Crystal; Symmetry; Case; Functional; Result; expt.
BaSrAg4Al2; C2/m; 2 + 2 superlattice; PET-OMat-S (machine-learned potential); "Hill shear modulus 12.22 GPa; E_VRH 32.96 GPa; νH 0.349; isotropic aggregate VP 3.017 km s⁻¹; transverse acoustic velocity vT in polycrystalline form 1.454 km s⁻¹; elastic Debye temperature θD 165.3 K"; -
monoclinic AgInSeS; Pm; (1+1) SL; MACE-MPA-0 (machine-learned potential); "Hill shear modulus 9.09 GPa; E_VRH 25.38 GPa; νH 0.395; isotropic aggregate VP 3.226 km s⁻¹; transverse acoustic velocity vT in polycrystalline form 1.342 km s⁻¹; elastic Debye temperature θD 149.9 K"; -
tetragonal TiRhCu2Ni2; P-4m2; (2+2) SL; PET-OMat-S (machine-learned potential); "Hill shear modulus 80.02 GPa; E_VRH 209.4 GPa; νH 0.308; isotropic aggregate VP 5.725 km s⁻¹; transverse acoustic velocity vT in polycrystalline form 3.013 km s⁻¹; elastic Debye temperature θD 433.2 K"; -
tetragonal MnPd2Pt2Ni3; I4mm; (1+1) SL; PET-OMat-S (machine-learned potential); "Hill shear modulus 70.02 GPa; E_VRH 182.8 GPa; Γ-point frequency of the computational cell's topmost phonon branch 240.6 cm^-1; νH 0.305; isotropic aggregate VP 4.423 km s⁻¹; transverse acoustic velocity vT in polycrystalline form 2.343 km s⁻¹"; -
monoclinic Ti2Nb2C3; C2/m; -; PET-OMAD-S (machine-learned potential); "Hill shear modulus 131.9 GPa; E_VRH 328.2 GPa; νH 0.244; isotropic aggregate VP 7.807 km s⁻¹; transverse acoustic velocity vT in polycrystalline form 4.545 km s⁻¹; elastic Debye temperature θD 659.5 K"; -
Mg4ZnHgAs4; P3m1; 1 + 1 superlattice; PET-OMat-S (machine-learned potential); "Hill shear modulus 19.35 GPa; E_VRH 51.83 GPa; elastic stiffness coefficient c11 90.19 GPa; elastic stiffness coefficient c12 45.06 GPa; elastic stiffness coefficient c13 33.36 GPa; elastic stiffness coefficient c33 81.92 GPa"; -
orthorhombic Pd3CuAgSb; Pmma; (2+2) SL; PET-MAD-S 1.6 (machine-learned potential); "Hill shear modulus 36.49 GPa; E_VRH 99.47 GPa; νH 0.363; isotropic aggregate VP 3.985 km s⁻¹; transverse acoustic velocity vT in polycrystalline form 1.849 km s⁻¹; elastic Debye temperature θD 246.7 K"; -
wurtzite gallium phosphide; -; -; r2SCAN; "Hill shear modulus 58.13 GPa; E_VRH 143.1 GPa; elastic stiffness coefficient c11 173.8 GPa; elastic stiffness coefficient c12 54.94 GPa; elastic stiffness coefficient c13 34.51 GPa; elastic stiffness coefficient c33 202.4 GPa"; GaP (F-43m): shear modulus 55.3 GPa (isotropic average of measured elastic constants), Young's modulus 140 GPa